DFT results

At the r²SCAN level, Mn3S4 in C2/m shows a V/N of 18 Å^3/atom. In the lab, Cs2MoO4 (Pnma) shows a volume of 23.15 Å³/atom (diffraction). At the r²SCAN level, Cs2MoO4 in Fd-3m shows a V/N of 23 Å^3/atom.